Simulation summary

We ran Buckingham (force field) on rutile TiO2 (+1% uniaxial deformation along [001]) (remark: without LO-TO splitting) and found that its top zone-centre optical mode is 869 cm⁻¹. Measurements on unstrained TiO2 (rutile, P42/mnm) find a highest zone-centre phonon of 826 cm⁻¹ (B2g, highest Raman-active mode).
We ran DFT (LDA) on B2 YRh (-0.75% uniaxial deformation along [001]) and found that its calculated Eg is 0.00 eV.
When B2 NbRu (Pm-3m) is calculated with DFT (PBEsol), the N(E) within ~0.2 eV of EF is 1.605 states/eV per atom and the ⟨vF⟩ is 3.169 10⁵ m/s.
We ran DFT (r2SCAN) on Al4PAs2Sb (Pm) (remark: doubtful: it includes the strain energy of another functional's geometry) and found that its formation energy per atom is -0.53 eV/atom.
When ZrMoN2 (P-3m1) is calculated with DFT (PBE), the formation energy per atom is -0.81 eV/atom.
When CdBiS2Cl (Pnma) (-3% isotropic strain within the (100) plane) is calculated with DFT (PBE), the volume per atom is 24.3 Å³/atom. In experiments on unstrained CdBiS2Cl (Pnma), the volume is 23.76 Å³/atom (293 K, diffraction).
We ran DFT (PBEsol) on Y2MnSe4 (P3m1) (at 1.5 GPa) and found that its net magnetization is 0.71 μB per atom.
When Mn3AgN (P-4m2) (-1.5% (001) biaxial strain, out-of-plane dimension fixed) is calculated with MACE-MPA-0 (machine-learned potential) (remark: doubtful), the strain energy Es is 4.746 meV per atom and the average in-plane stress (tensile positive) is -4.248 GPa.
When ReMo3Se8 (Imm2) is calculated with rev-vdW-DF2, the formation energy per atom is -0.50 eV/atom.
We ran rev-vdW-DF2 on P2O3 (Fd-3m) and found that its minimum optical phonon frequency ω_min at the Γ point (imaginary modes negative) is 93.91 cm⁻¹.
We ran DFT (LDA) on LaYSc2O6 (Cm) and found that its calculated minimum vertical band gap is 3.370 eV.
When La3Pt (P63/mmc) is calculated with DFT (PBEsol), the formation energy per atom is -0.38 eV/atom.
We ran DFT (PBEsol) on a sheet of WTe2 (+3% biaxial strain in its plane) (remark: without LO-TO splitting) and found that its top zone-centre optical mode is 242 cm⁻¹.
We ran DFT (r2SCAN) on Pb2TiSnO6 (Amm2) (remark: doubtful: it includes the strain energy of another functional's geometry) and found that its formation energy per atom is -2.13 eV/atom.
When CaF2-type CoSi2 is calculated with DFT (PBE) (remark: without LO-TO splitting), the top zone-centre optical mode is 332 cm⁻¹.
When a free-standing 2D crystal of CrSe2 is calculated with hybrid DFT (HSE06) (remark: not the ground state), the calculated Eg is 0.00 eV.